First-principles data

crystal & symmetry & system & theory & remark & result & lab value \\
\hline
ordered PtS₀.₆SeTe₀.₄ & P3m1, No. 156 & -1% (0001) biaxial strain & DFT (LDA) & - & mean density of states in a window of roughly ±0.4 eV centred on E_F 0.294 states/eV per atom & - \\
Si5Se7 & C2/m & - & DFT (r2SCAN) & doubtful: it relaxed to a cell whose proportions differ from the given one's by over 8% & mean density of states in a window of roughly ±0.4 eV centred on E_F 0.202 states/eV per atom; Hill shear modulus 17.39 GPa; modulus of elasticity (Hill average) 41.67 GPa; VRH Poisson's ratio 0.198; speed of sound (longitudinal, polycrystalline) 3.349 km s⁻¹; polycrystalline shear wave velocity 2.054 km s⁻¹ & - \\
Ca₃W₂N₆ & I4/mmm, No. 139 & - & MS2 & - & mean density of states in a window of roughly ±0.4 eV centred on E_F 0.089 states/eV per atom & - \\
ordered Ba₀.₂₅Ca₀.₇₅Al₂ & P3m1, No. 156 & - & OFR2 & - & mean density of states in a window of roughly ±0.4 eV centred on E_F 0.462 states/eV per atom & - \\
Ti₃NbC₂ & R3̄m, No. 166 & - & DFT (r2SCAN) & - & mean density of states in a window of roughly ±0.4 eV centred on E_F 0.670 states/eV per atom & - \\
MnGa₄ & Im3̄m, No. 229 & - & WC & - & mean density of states in a window of roughly ±0.4 eV centred on E_F 0.407 states/eV per atom; largest on-site spin moment 1.089 μ_B & ordered moment 0.8 μB (for Mn, at 1.5 K, by neutron powder diffraction, on a polycrystal) \\
TaNbW10 & P-1 & - & rMS-RPBEl & - & mean density of states in a window of roughly ±0.4 eV centred on E_F 0.393 states/eV per atom & - \\
Ti₃C₂Ga & P6₃/mmc, No. 194 & - & HSE12 & - & mean density of states in a window of roughly ±0.4 eV centred on E_F 0.208 states/eV per atom & - \\